DFT results

We ran PET-MAD-S 1.6 (machine-learned potential) on GaAl7P2As6 (Pmm2) (remark: without LO-TO splitting) and found that its maximum zone-center phonon frequency (no LO-TO splitting) is 435 cm-1. We ran SevenNet-l3i5 (machine-learned potential) on Ru3Ni2Sc6 (Immm) (remark: without LO-TO splitting) and found that its maximum zone-center phonon frequency (no LO-TO splitting) is 261 cm-1. When HoNi3B2 (P6/mmm) is calculated with MACE-MPA-0 (machine-learned potential) (remark: not the ground state; without LO-TO splitting), the maximum zone-center phonon frequency (no LO-TO splitting) is 559 cm-1. We ran EAM (force field) on W2CoAl3 (R-3m) (remark: doubtful: it relaxed to a cell whose proportions differ from the given one's by over 8%; without LO-TO splitting) and found that its maximum zone-center phonon frequency (no LO-TO splitting) is 469 cm-1. We ran MACE-MPA-0 (machine-learned potential) on Zn2Cu9Ge (P4/mmm) (remark: without LO-TO splitting) and found that its maximum zone-center phonon frequency (no LO-TO splitting) is 215 cm-1. When In2TlKCl4 (P2/m) is calculated with PET-OMat-S (machine-learned potential) (remark: without LO-TO splitting), the maximum zone-center phonon frequency (no LO-TO splitting) is 145 cm-1. When TiNb2Cd (P42/mmc) is calculated with PET-OMat-S (machine-learned potential) (remark: without LO-TO splitting), the maximum zone-center phonon frequency (no LO-TO splitting) is 254 cm-1. When SnPt14Mn (P4/mmm) is calculated with DFT-PBEsol (remark: without LO-TO splitting), the maximum zone-center phonon frequency (no LO-TO splitting) is 203 cm-1. When Cu4IrTa (F-43m) is calculated with optB88-vdW (remark: without LO-TO splitting), the maximum zone-center phonon frequency (no LO-TO splitting) is 402 cm-1. When Sn4GaAg3Sr2 (P-4m2) is calculated with PET-MAD-S 1.6 (machine-learned potential) (remark: without LO-TO splitting), the maximum zone-center phonon frequency (no LO-TO splitting) is 186 cm-1. When PtTa2Si2 (Immm) is calculated with PET-OMat-S (machine-learned potential) (remark: without LO-TO splitting), the maximum zone-center phonon frequency (no LO-TO splitting) is 513 cm-1. We ran SevenNet-0 (machine-learned potential) on Sr2Ta2O7 (C2/m) (remark: without LO-TO splitting) and found that its maximum zone-center phonon frequency (no LO-TO splitting) is 852 cm-1. Experimentally, CO2 (alpha-CO2 (cubic), Pa-3) has a highest zone-centre phonon of 2344 cm⁻¹ (film, 65 K, infrared transmission spectroscopy). When carbon dioxide phase III (under 6 GPa) is calculated with HSE06+D3 (remark: without LO-TO splitting), the maximum zone-center phonon frequency (no LO-TO splitting) is 2480 cm-1. When C12H14N4O6Zn (P-1) (under 0.5 GPa) is calculated with r2SCAN+D3(BJ) (remark: without LO-TO splitting), the maximum zone-center phonon frequency (no LO-TO splitting) is 3429 cm-1. We ran DFT (LDA) on PdRbCsSi2 (P3m1) (remark: without LO-TO splitting) and found that its maximum zone-center phonon frequency (no LO-TO splitting) is 649 cm-1. We ran MACE-MPA-0 (machine-learned potential) on Sn3ZrLu4O14 (R-3m) (remark: without LO-TO splitting) and found that its maximum zone-center phonon frequency (no LO-TO splitting) is 741 cm-1. When Ga2Ti6Se (Fm-3m) is calculated with MACE-MPA-0 (machine-learned potential) (remark: without LO-TO splitting), the maximum zone-center phonon frequency (no LO-TO splitting) is 367 cm-1. When Al5Mn6Ge (Cmmm) is calculated with PET-OMat-S (machine-learned potential) (remark: without LO-TO splitting), the maximum zone-center phonon frequency (no LO-TO splitting) is 372 cm-1. We ran MACE-MPA-0 (machine-learned potential) on PdNiSi (P4/nmm) (remark: without LO-TO splitting) and found that its maximum zone-center phonon frequency (no LO-TO splitting) is 345 cm-1. We ran PET-MAD-S 1.6+D3(BJ) (machine-learned potential) on V2TiSrO8 (C2/m) (remark: without LO-TO splitting) and found that its maximum zone-center phonon frequency (no LO-TO splitting) is 938 cm-1. We ran MACE-MPA-0 (machine-learned potential) on CuPt8 (I4/mmm) (remark: without LO-TO splitting) and found that its maximum zone-center phonon frequency (no LO-TO splitting) is 172 cm-1. When Hg3Be2SSe4 (I-4m2) is calculated with DFT-PBEsol (remark: without LO-TO splitting), the maximum zone-center phonon frequency (no LO-TO splitting) is 496 cm-1. In experiments on unstrained UMgBa2O6 (Fm-3m), the highest zone-centre phonon is 753 cm⁻¹ (powder, Raman). When double perovskite UMgBa2O6 ((111) in-plane biaxial strain of +3%, no out-of-plane cell relaxation) is calculated with DFT-r2SCAN (remark: without LO-TO splitting), the maximum zone-center phonon frequency (no LO-TO splitting) is 709 cm-1. When LiSe8 (Cm) is calculated with MACE-MPA-0 (machine-learned potential) (remark: doubtful: it relaxed to a cell whose proportions differ from the given one's by over 8%; without LO-TO splitting), the maximum zone-center phonon frequency (no LO-TO splitting) is 315 cm-1. When In2ZnTa (P4/mmm) is calculated with MACE-MPA-0 (machine-learned potential) (remark: without LO-TO splitting), the maximum zone-center phonon frequency (no LO-TO splitting) is 181 cm-1. We ran rVV10 on C4H6O (C2/c) (remark: without LO-TO splitting) and found that its maximum zone-center phonon frequency (no LO-TO splitting) is 3051 cm-1. We ran PET-OMat-S (machine-learned potential) on Li2TlCsBr4 (I-42m) (remark: without LO-TO splitting) and found that its maximum zone-center phonon frequency (no LO-TO splitting) is 237 cm-1. We ran MACE-MPA-0 (machine-learned potential) on Ba6K3SbAs2O3 (C2/m) (remark: without LO-TO splitting) and found that its maximum zone-center phonon frequency (no LO-TO splitting) is 325 cm-1. We ran DFT (LDA) on FePt2Ga (P4/mmm) (remark: without LO-TO splitting) and found that its maximum zone-center phonon frequency (no LO-TO splitting) is 221 cm-1. We ran MACE-MPA-0 (machine-learned potential) on MgPd2Ag (Fm-3m) (remark: without LO-TO splitting) and found that its maximum zone-center phonon frequency (no LO-TO splitting) is 213 cm-1. When GaAsO3 (R3m) is calculated with r2SCAN+D3(BJ) (remark: without LO-TO splitting), the maximum zone-center phonon frequency (no LO-TO splitting) is 779 cm-1. When Rb2TlAuH6 (Fm-3m) is calculated with DFT-PBEsol (remark: without LO-TO splitting), the maximum zone-center phonon frequency (no LO-TO splitting) is 1283 cm-1.